Computed values

| Crystal | Symmetry | Theory | Volume [A^3/atom] | experimental value |
|---|---|---|---|---|
| Sr3Sc2O5Br2 | I4/mmm | r2SCAN+rVV10 | 17.4 | - |
| palladium vanadium bromide PdVBr4 | P2/m | DFT (r2SCAN) | 26.9 | - |
| Rb4Ni3RhO8 | Amm2 | DFT (r2SCAN) | 19.8 | - |
| InAs (indium arsenide) | R3m | DFT-PBE | 24.4 | InAs (F-43m): volume = 27.79 Å³/atom (diffraction) |
| LiIr2Hg3In6 | P6/mmm | DFT (r2SCAN) | 23.4 | - |
| CuS2 (copper disulfide) | P-42_1m | DFT-PBE | 23.4 | CuS2 (P21): volume = 15.46 Å³/atom (293 K, diffraction) |
| iron iridium silicide Fe2IrSi | F-43m | DFT (r2SCAN) | 12.2 | - |
| calcium chromite spinel | - | DFT (r2SCAN) | 11.7 | CaCr2O4 (Pmmn): volume = 11.79 Å³/atom (diffraction) |